DFT results

VZr3C4 (Pm-3m) by PBEsol -> cell volume per atom 11.8 Å^3/atom
ordered GaTe0.375Se0.375S0.25 (Pm) by SevenNet-l3i5+D3(BJ) (machine-learned potential) -> cell volume per atom 26.1 Å^3/atom
Al2RuLa3O9 (P4/mmm) by PBEsol -> cell volume per atom 11.2 Å^3/atom
La2RuAlO6 (P4/mmm) by PBEsol -> cell volume per atom 11.4 Å^3/atom
BiSr3NaO6 (R-3c), uniaxially strained by +2.4% along [1-100] by PBE -> cell volume per atom 16.0 Å^3/atom
HfGeO4 (P-421m) by MACE-MPA-0+D3(BJ) (machine-learned potential) -> cell volume per atom 10.9 Å^3/atom [lab value: HfGeO4 (I41/a): volume = 10.34 Å³/atom (diffraction)]
TaBiSr2O6 (R-3), +3% equibiaxial strain in (0001) by optB88-vdW -> cell volume per atom 15.6 Å^3/atom
elpasolite LaLiCs2Cl6 (Fm-3m) by MACE-MPA-0+D3(BJ) (machine-learned potential) -> cell volume per atom 30.3 Å^3/atom
ordered Mg0.25Zn0.75O (P3m1) by rigid-ion Morse (force field) -> cell volume per atom 11.7 Å^3/atom
ordered ZrGe0.5Si0.5O4 (P3), uniaxially strained by -1.5% along [11-20] by rigid-ion Morse (force field) -> cell volume per atom 25.2 Å^3/atom
ordered CdSe0.5Te0.5 (P3m1) by BLYP -> cell volume per atom 35.1 Å^3/atom
Ga2NP (P3m1) by PET-OMat-S (machine-learned potential) -> cell volume per atom 16.1 Å^3/atom